DFT results

r2SCAN predicts that Cu3VSe4 (P-43m, #215) has a mean atomic volume of 22 Å^3/atom. r2SCAN gives SrIn2Ga2 (I4/mmm, #139) a mean atomic volume of 25 Å^3/atom. r2SCAN gives Rh2MnIn (Fm-3m, #225) a mean atomic volume of 15 Å^3/atom. Measurements on SrAl2O4 (P21) find a volume of 13.71 Å³/atom (diffraction). r2SCAN predicts that monoclinic SrAl2O4 has a mean atomic volume of 14 Å^3/atom. r²SCAN+rVV10 gives K2SnO2 (Pbcn, #60) a mean atomic volume of 21 Å^3/atom. r2SCAN gives LiBiTi2O6 (R3, #146) a mean atomic volume of 11 Å^3/atom. PBE gives InTh2N2 (I4/mmm, #139) a mean atomic volume of 23 Å^3/atom. r2SCAN predicts that KSrPdH4 (I4mm, #107) has a mean atomic volume of 15 Å^3/atom. r2SCAN gives LiPtBi (F-43m, #216) a mean atomic volume of 21 Å^3/atom. r²SCAN+rVV10 predicts that AgCu2VTe4 (P-42m, #111) has a mean atomic volume of 27 Å^3/atom. r2SCAN gives SrCa(TeO3)2 (P2_1/c, #14) a mean atomic volume of 16 Å^3/atom. When CsSbSe2 (P21/c) is measured, the volume is 35.65 Å³/atom (diffraction). r2SCAN predicts that CsSbSe2 (Cc, #9) has a mean atomic volume of 45 Å^3/atom. HSE06+D3 gives MgCdS2 (P-4m2, #115) a mean atomic volume of 23 Å^3/atom. r2SCAN predicts that SrPo6Te2 (P4/nmm, #129) has a mean atomic volume of 37 Å^3/atom. r2SCAN gives NbO2F (Cc, #9) a mean atomic volume of 15 Å^3/atom. When Sc2RuIn (P4/mmm) is measured, the volume is 19.23 Å³/atom (293 K, diffraction). r2SCAN predicts that Sc2RuIn (P4/mmm) has a mean atomic volume of 19 Å^3/atom. r²SCAN+rVV10 gives Li3Br3(ClO2)2 (C2, #5) a mean atomic volume of 20 Å^3/atom. r2SCAN predicts that Y2CuSi3 (Imm2, #44) has a mean atomic volume of 19 Å^3/atom. r²SCAN+rVV10 gives ZnBe2I4Br2 (P4_2/m, #84) a mean atomic volume of 32 Å^3/atom. Measurements on NaNbO3 (R3c) find a volume of 11.93 Å³/atom (84 K, diffraction). r2SCAN predicts that rhombohedral NaNbO3 (R3c, #161) has a mean atomic volume of 12 Å^3/atom. r²SCAN+rVV10 predicts that BaAg2Sb2 (C2/m, #12) has a mean atomic volume of 27 Å^3/atom. r2SCAN gives CsBS2 (I4/mcm) a mean atomic volume of 34 Å^3/atom. r2SCAN gives Hf3TiO8 (I-42m, #121) a mean atomic volume of 11 Å^3/atom. r²SCAN+rVV10 predicts that CaNbO2N (Cc, #9) has a mean atomic volume of 13 Å^3/atom.